Computed values

When wurtzite BN is calculated with r2SCAN, the volume is 5.9 Å³ per atom. Measurements on BN (F-43m) find a volume of 5.91 Å³/atom (diffraction). We ran r2SCAN on trigonal AlTlPSb (space group P3m1, trigonal) and found that its volume is 27.9 Å³ per atom. We ran LDA on a slab model of the (11-20) surface of TiS (about 8 Å thick) and found that its density of states within about 0.2 eV of the Fermi level is 0.947 states/eV per atom. We ran PET-OMat-S+D3(BJ) (machine-learned potential) on the point defect P(S) in monoclinic ordered SnS0.5Se1.5 (space group P2/m, monoclinic) (1 in 4) (remark: doubtful: it relaxed to a cell whose proportions differ from the given one's by over 8%) and found that its substitution energy is 1.71 eV. We ran PET-OMAD-S (machine-learned potential) on Ru2GeSi (space group P21) (remark: without LO-TO splitting) and found that its highest zone-center phonon frequency is 418 cm⁻¹. When a (10-10)-oriented surface of trigonal In3Ni2 (space group P-3m1, trigonal) (3.8 Å film) is calculated with PBEsol, the work function is 4.30 eV. When a (11-20)-oriented surface of trigonal AlGaNAs (space group P3m1, trigonal) (10.6 Å film) is calculated with LDA, the electron affinity is 4.24 eV. We ran CHGNet 0.3.0 (machine-learned potential) on tetragonal ordered Si0.5Ge0.5C (space group P-4m2, tetragonal) and found that its elastic Debye temperature is 484.7 K. When a (10-10)-oriented surface of hexagonal GaInO3 (space group P6_3/mmc, hexagonal) (5.8 Å film) is calculated with PBE+D3(BJ), the electron affinity is 4.83 eV. When In3Ga2As4Sb (space group Imm2) is calculated with MACE-MPA-0 (machine-learned potential), the elastic Debye temperature is 225.1 K. When tetragonal Pd5Ti3 (space group P4/mmm, tetragonal) is calculated with PBEsol, the density of states within about 0.4 eV of the Fermi level is 0.758 states/eV per atom. When a (110)-oriented surface of cubic PbFeRu2 (space group Fm-3m, cubic) (6.6 Å film) is calculated with PBEsol, the work function is 4.42 eV. We ran PBEsol on a (100)-oriented surface of tetragonal SnAuAg (space group I4mm, tetragonal) (3.7 Å film) and found that its work function is 4.23 eV. We ran PET-OMAD-S+D3(BJ) (machine-learned potential) on hexagonal WS2 (space group P6_3/mmc, hexagonal) and found that its formation energy is -1.02 eV per atom. Measurements on WS2 (P63/mmc) find a formation enthalpy of -62 kcal/mol, or -0.896 eV/atom (298 K). When a neutral Sb-on-Te antisite (next to 3 Ge and 3 Sb) in a sheet of GeSb2Te4 (28-atom cell, from the pure elements) is calculated with SevenNet-0 (machine-learned potential), the formation energy is 0.41 eV. We ran PBE on the neutral point defect v(O) in cubic ordered BaZr0.5Ti0.5O3 (space group Fm-3m, cubic) (30-atom cell) (remark: doubtful: the moment doesn't fit the electron count, so bands are partly filled on this k-mesh) and found that its net spin moment of the cell is 1.262 μB and its largest spin moment on one atom is 0.253 μB. We ran RPBE on trigonal ordered Mg0.5Zn0.5O (space group P3m1, trigonal) and found that its volume is 12.7 Å³ per atom. When a (001)-oriented surface of monoclinic SnHfO4 (space group P2/c, monoclinic) (7.9 Å film) is calculated with PBE+rVV10L, the electron affinity is 3.88 eV. We ran HSE06 on a (001)-oriented surface of cubic SrSi2 (space group P4_332, cubic) (8.1 Å film) and found that its theoretical band gap is 0.00 eV. Experiment gives bulk SrSi2 (SrSi2 type, P4332) a band gap of 0.04 eV (thermal gap from carrier density at 180-300 K, Hall carrier density). When a slab model of the (111) surface of SrF2 (about 10 Å thick, with Cl for the outermost F) is calculated with HSE06, the theoretical smallest direct gap is 6.918 eV. When monoclinic GaLiCs2H5F (space group Cm, monoclinic) is calculated with PBEsol, the mean electronic relative permittivity is 3.408 and the long-wavelength refractive index (mean over directions) is 1.846. We ran r2SCAN on the neutral point defect Bi(i) in rhombohedral BiNbLi2O6 (space group R3, rhombohedral) (40-atom cell) and found that its theoretical widest gap near the Fermi level is 1.703 eV and its theoretical gap between filled and empty levels is 0.317 eV. We ran PBE on Br substituting for S in CdZnSeS (space group I212121) (1 in 8) and found that its substitution energy is 0.91 eV. When L12 NiFe3 (space group Pm-3m, cubic) is calculated with LDA, the density of states within about 0.4 eV of the Fermi level is 1.111 states/eV per atom, the spin polarisation near the Fermi level is -59.36 % and the largest spin moment on one atom is 2.679 μB.